Simulation summary

MACE-MPA-0 (machine-learned potential) gives AgCaLaSe3 (P21/m) a shear modulus (Hill average) of 17.39 GPa, a Young's modulus (Hill average) of 46.03 GPa, a Poisson's ratio (Hill average) of 0.323, a longitudinal speed of sound in a polycrystal of 3.547 km/s, a transverse speed of sound in a polycrystal of 1.813 km/s and an elastic Debye temperature of 200.6 K.

HSE06 predicts that Ge5Si2Sn5 (P3m1) has a calculated gap between filled and empty levels of 0.122 eV.

revTPSS predicts that GeMg2N4Ti (Pmn21) has a mean electron mass of 1.24 electron masses.

HSE06 gives a neutral aluminum monovacancy (V_Al) in sodalite-type Al6Cd4O12S (46-atom cell) a calculated widest gap near the Fermi level of 1.500 eV, a calculated gap between filled and empty levels of 1.309 eV, a net spin moment of the cell of 3 μB and a largest spin moment on one atom of 0.621 μB.

MACE-MPA-0 (machine-learned potential) gives InNiPdY (F-43m) a lowest optical phonon at the zone centre (negative if imaginary) of 69.21 cm⁻¹.

MACE-MPA-0+D3(BJ) (machine-learned potential) predicts that GaN5Sc4 (Immm) has a volume of 10.9 Å³ per atom.

PBEsol predicts that BrCsO3 (R3m) has an energy of formation of -0.76 eV per atom. When BrCsO3 (R3m) is measured, the formation enthalpy is -376 kJ/mol, or -0.779 eV/atom (hexagonal).

r2SCAN gives GeN4O2SnTi8 (Imm2) a volume of 11.6 Å³ per atom.

HSE06 gives Sb substituting for Te in KTe (P63/mmc) (1 in 16) (remark: doubtful) a calculated widest gap near the Fermi level of 0.721 eV and a calculated gap between filled and empty levels of 0.721 eV.

HSE06 gives a neutral Se vacancy (site 1 of 2) in In8Te3Se2S3 (Cm) (48-atom cell, from the pure elements) (remark: doubtful: it includes the strain energy of another functional's geometry) a defect formation energy of 0.68 eV.

HSE06 gives a neutral strontium monovacancy (V_Sr) in N2SrZr (R-3m) (52-atom cell, from the pure elements) (remark: doubtful: it includes the strain energy of another functional's geometry) a defect formation energy of 5.04 eV.

TASK gives a (010)-cut slab of BiFrNa2 (about 8 Å thick (on the ordered crystal's own axes)) an electron affinity of 0.77 eV.

r²SCAN+D3(BJ) predicts that In4SSe2Te (P2/m) has a volume of 30.4 Å³ per atom.

r2SCAN gives double perovskite lanthanum cobalt manganese oxide(010) surface (P21/c) (5.4 Å film) a calculated band gap of 0.20 eV.

r²SCAN+SOC predicts that a neutral germanium-on-aluminum antisite (Ge_Al) in Al3Ge2NiY3 (P31m) (27-atom cell) has a density of states within about 0.4 eV of the Fermi level of 0.411 states/eV per atom.

r2SCAN predicts that hexagonal rhodium monoboride(10-10) surface (5.8 Å film) has a calculated band gap of 0.00 eV.

SCAN+rVV10 gives GeNbSc(001) surface (P4/nmm) (7.4 Å film) (remark: doubtful: it includes the strain energy of another functional's geometry) a surface energy of 1.30 J/m².

r2SCAN predicts that the (10-10) surface of C14 HfFe2 (P63/mmc) (8.4 Å film) has a surface energy of 2.52 J/m².

HSE06 predicts that the (110) surface of KCaClBr2 (Cmcm) (12.1 Å film) has a mean distance to the nearest neighbour of 2.849 Å, a distance between the film's outermost nuclei of 11.12 Å and a shortest distance between two atoms of 2.691 Å.

HSE06 predicts that a (101) slab of silver aluminium diselenide (AgAlSe2) (P42/m) (4.3 Å film) has a calculated band gap of 3.12 eV. Experimentally, bulk AgAlSe2 (I-42d) has a band gap of 2.7 eV (powder, diffuse reflectance).

LAK predicts that Cr8NbTa3 (P-4m2) (remark: doubtful: it includes the strain energy of another functional's geometry) has an energy of formation of 0.30 eV per atom.

SevenNet-l3i5 (machine-learned potential) predicts that Co3Rh2 (R-3m) has a lowest optical phonon at the zone centre (negative if imaginary) of 67.36 cm⁻¹.

PBEsol predicts that Ag12In6Sn (R-3) has a density of states within about 0.4 eV of the Fermi level of 0.323 states/eV per atom.

HISS gives Ru3Ta5(110) surface (P4/mmm) (4.5 Å film) a calculated band gap of 0.00 eV.